Calculated properties

Li2AuGa (F-43m) by PBE (remark: without LO-TO splitting) → maximum zone-center phonon frequency (no LO-TO splitting) 391 cm^-1
cubic GeTe (Fm-3m) by PBEsol → volume 25.7 Å³/atom; vs experiment: volume 27.16 Å³/atom (diffraction)